Computed values

crystal & space group & system & theory & result & experimental value \\
\hline
Sn$_{2}$S$_{3}$Se & P3m1, no. 156 & Ti on the Sn site (Ti$_\text{Sn}$) (next to 6 S), +1% biaxial strain in the (0001) plane, 1/8 doping & PBE+D3(BJ) & a 3.746 Å; c-axis length 11.52 Å; average bond length at the dopant site (6 nearest neighbors) 2.511 Å; per-atom volume change ΔV/V$_{0}$ -1.089 % & - \\
Mo$_{3}$S$_{4}$Se$_{2}$ & Cm, no. 8 & - & PBE+D3(BJ) & a 16.59 Å; unit-cell edge length b 3.196 Å; c-axis length 6.399 Å; ρ 5.865 g/cm³; average nearest-neighbor distance 2.426 Å; β (conventional cell) 106.7 deg & - \\
SnSi$_{5}$C$_{3}$Ge$_{3}$ & P3m1, no. 156 & P on the Ge site (P$_\text{Ge}$) (site 3 of 3), on 1 of 9 sublattice sites & GGA-PBE & a 3.586 Å; c-axis length 17.93 Å; average bond length at the dopant site (4 nearest neighbors) 2.280 Å; per-atom volume change ΔV/V$_{0}$ -1.376 % & - \\
germanium diselenide (GeSe$_{2}$) & Fdd2, no. 43 & - & GGA-PBE & a 11.75 Å; unit-cell edge length b 24.20 Å; c-axis length 8.636 Å; ρ 3.742 g/cm³; average nearest-neighbor distance 2.397 Å; Se–neighbour distance averaged over the 2 closest atoms 2.400 Å & GeSe2 (amorphous): density = 4.16 g/cm³ (293 K) \\
FeCoB & Ima2, no. 46 & - & GGA-PBEsol & a 4.148 Å; unit-cell edge length b 4.976 Å; c-axis length 4.968 Å; ρ 8.136 g/cm³; average nearest-neighbor distance 2.104 Å; minimum distance between any two atoms 2.074 Å & - \\
ZrSnTe & P4/nmm, no. 129 & - & DFT-LDA & a 4.019 Å; c-axis length 8.624 Å & a = 4.06, c = 8.705 Å (single crystal, 296 K, single-crystal X-ray diffraction) \\
MoSi$_{3}$C$_{4}$ & P3m1, no. 156 & - & r²SCAN & a 3.098 Å; c-axis length 10.59 Å & - \\
PtCoO$_{2}$ & R$\bar{3}$m, no. 166 & N on the O site (N$_\text{O}$), N doping level: 12.5% & GGA-PBEsol & a 2.797 Å; c-axis length 17.79 Å; average bond length at the dopant site (4 nearest neighbors) 1.874 Å; per-atom volume change ΔV/V$_{0}$ -0.434 % & - \\
tetragonal Rb2PtCl4 (rubidium tetrachloroplatinate(II)) & P4/mmm & - & GGA-PBEsol & a 7.097 Å; c-axis length 4.386 Å; ρ 3.817 g/cm³; average nearest-neighbor distance 2.594 Å; Pt–neighbour distance averaged over the 4 closest atoms 2.296 Å & - \\
IrCu$_{3}$Al$_{8}$ & C222, no. 21 & Zn on the Al site (Zn$_\text{Al}$) (next to 11 Al, 2 Cu and 2 Ir), Zn doping level: 3.12% & GGA-PBE & a 4.930 Å; average bond length at the dopant site (15 nearest neighbors) 2.963 Å; per-atom volume change ΔV/V$_{0}$ -0.031 % & - \\
PdNiZn$_{2}$ & Pmmm, no. 47 & Cd on the Pd site (Cd$_\text{Pd}$), on 1 of 8 sublattice sites & GGA-PBE & a 2.807 Å; unit-cell edge length b 3.409 Å; c-axis length 5.635 Å; average bond length at the dopant site (12 nearest neighbors) 2.764 Å; per-atom volume change ΔV/V$_{0}$ 1.504 % & - \\
YSc$_{2}$Al$_{2}$N$_{5}$ & C2/m, no. 12 & - & GGA-PBE & a 10.38 Å; unit-cell edge length b 3.113 Å; c-axis length 7.732 Å; ρ 4.549 g/cm³; average nearest-neighbor distance 2.143 Å; β (conventional cell) 117.7 deg & - \\
GaAl$_{4}$P$_{3}$As$_{2}$ & Imm2, no. 44 & - & GGA-PBE & a 3.958 Å; unit-cell edge length b 19.78 Å; c-axis length 5.595 Å; ρ 3.188 g/cm³; average nearest-neighbor distance 2.403 Å; minimum distance between any two atoms 2.386 Å & - \\
Sc$_{4}$InN$_{5}$ & I4/mmm, no. 139 & - & r²SCAN & a 3.208 Å; c-axis length 22.79 Å & - \\
In7As4Sb3 & P1 & - & r²SCAN & a 6.313 Å; unit-cell edge length b 7.707 Å; c-axis length 9.972 Å & - \\
YSc$_{2}$InN$_{4}$ & Pmmm, no. 47 & C on the N site (C$_\text{N}$) (next to 2 In, 2 Sc and 2 Y), on 1 of 16 sublattice sites & GGA-PBEsol & a 3.279 Å; unit-cell edge length b 4.692 Å; c-axis length 6.453 Å; average bond length at the dopant site (6 nearest neighbors) 2.322 Å; per-atom volume change ΔV/V$_{0}$ 0.595 % & - \\
Cu$_{3}$SbSe$_{4}$ & I$\bar{4}$2m, no. 121 & Si on the Sb site (Si$_\text{Sb}$), on 1 of 4 sublattice sites & r²SCAN & a 5.611 Å; c-axis length 11.21 Å; average bond length at the dopant site (4 nearest neighbors) 2.330 Å; per-atom volume change ΔV/V$_{0}$ -2.564 % & - \\
TiO2-II & Pbcn & Bi substituting for Ti, 1 in 8 & r²SCAN & a 4.621 Å; unit-cell edge length b 5.603 Å; c-axis length 4.993 Å; average bond length at the dopant site (6 nearest neighbors) 2.184 Å; per-atom volume change ΔV/V$_{0}$ 4.947 % & - \\
InGa$_{2}$Bi$_{3}$ & P3m1, no. 156 & Sn on the Ga site (Sn$_\text{Ga}$) (site 1 of 2), Sn doping level: 12.5% & GGA-PBE & a 4.692 Å; c-axis length 11.52 Å; average bond length at the dopant site (4 nearest neighbors) 2.992 Å; per-atom volume change ΔV/V$_{0}$ 2.300 % & - \\
rock-salt HfC & Fm-3m & V substituting for Hf, 1 in 16 & r²SCAN & a 4.608 Å; average bond length at the dopant site (6 nearest neighbors) 2.241 Å; per-atom volume change ΔV/V$_{0}$ -1.682 % & - \\
dolomite-type BaB$_{2}$TiO$_{6}$ & - & Sb on the Ti site (Sb$_\text{Ti}$), on 1 of 4 sublattice sites & r²SCAN & a 5.056 Å; c-axis length 16.81 Å; average bond length at the dopant site (6 nearest neighbors) 2.089 Å; per-atom volume change ΔV/V$_{0}$ 2.926 % & - \\
CdSn$_{3}$O$_{4}$ & Amm2, no. 38 & - & PBE+D3(BJ) & a 3.965 Å; unit-cell edge length b 7.501 Å; c-axis length 9.252 Å; ρ 6.428 g/cm³; average nearest-neighbor distance 2.192 Å; mean interlayer distance 4.626 Å & - \\
θ-tantalum nitride & P$\bar{6}$m2, no. 187 & ε$_{biaxial}$ = -1%, strain plane (0001) & GGA-PBEsol & a 2.894 Å; c-axis length 2.886 Å & unstrained TaN (P-6m2): a = 2.938, c = 2.883 Å (diffraction) \\
OsRhAl$_{2}$ & Fm$\bar{3}$m, no. 225 & - & GGA-PBEsol & a 5.963 Å; ρ 10.88 g/cm³; average nearest-neighbor distance 2.582 Å; minimum distance between any two atoms 2.582 Å & - \\